DFT results

Calculations on rock-salt strontium selenide (-1.2% uniaxial deformation along [001]) with GLLB-SC yield a calculated minimum direct band gap of 4.758 eV. In experiments on unstrained SrSe (NaCl type, Fm-3m), the smallest direct gap is 4.47 eV (single crystal, 2 K, direct gap at X point). With DFT (PBE), we obtain for sodium hexafluoroindate [P21/c, #14] a calculated minimum direct band gap of 4.948 eV. Calculations on AlScN2 [P3m1, #156] (using the GaAlN2 cell parameters) with DFT (PBEsol) yield a calculated minimum direct band gap of 2.990 eV. With DFT (PBEsol), we obtain for Zr2TiGeO8 [Cm] (at 5 GPa) a calculated minimum direct band gap of 3.552 eV. With SCAN, we obtain for InYN2 [R-3m, #166] a calculated minimum direct band gap of 2.298 eV. Calculations on cubic lead titanate (relaxed from Pm-3m) with GW (G₀W₀@PBE) yield a calculated minimum direct band gap of 2.828 eV. Calculations on HgCd2Se3 [P3m1, #156] with B3LYP yield a calculated minimum direct band gap of 0.988 eV. With revPBE, we obtain for trigonal tellurium (-1.6% uniaxial deformation along [1-100]) a calculated minimum direct band gap of 0.222 eV. Experimentally, unstrained Te (P3221) has a band gap of 0.33 eV. Calculations on GaIn2P3 [P3m1, #156] (+0.75% uniaxial deformation along [0001]) with GLLB-SC yield a calculated minimum direct band gap of 1.286 eV. Calculations on HfGe2TiO8 [Pmm2] (+3% uniaxial strain along [010], other dimensions held) with PBE+D3(BJ) yield a calculated minimum direct band gap of 1.988 eV. With GLLB-SC, we obtain for orthorhombic tridymite (silica) [C2221, #20] (under uniaxial strain of +3% in the [010] direction, other dimensions fixed) a calculated minimum direct band gap of 9.926 eV. As measured, unstrained SiO2 (P42/mnm) has an optical gap of 8.75 eV (single crystal, 290 K, optical absorption threshold). Calculations on Li2TiWO6 [R3] with HSEsol yield a calculated minimum direct band gap of 4.317 eV. With PBE0@PBE, we obtain for Zn4S3Se [P3m1] (+1% biaxial strain in the (0001) plane) a calculated minimum direct band gap of 3.198 eV. With DFT-LDA, we obtain for ferroelectric orthorhombic zirconia (+3% uniaxial deformation along [010]) a calculated minimum direct band gap of 3.861 eV. When unstrained ZrO2 (monoclinic, P21/c) is measured, the smallest direct gap is 5.3 eV (electron energy loss spectroscopy). With DFT-LDA, we obtain for TiHfPb2O6 [P4/mmm, #123] a calculated minimum direct band gap of 1.564 eV. With WC, we obtain for AgRbCl2 [P4/mmm, #123] a calculated minimum direct band gap of 2.266 eV.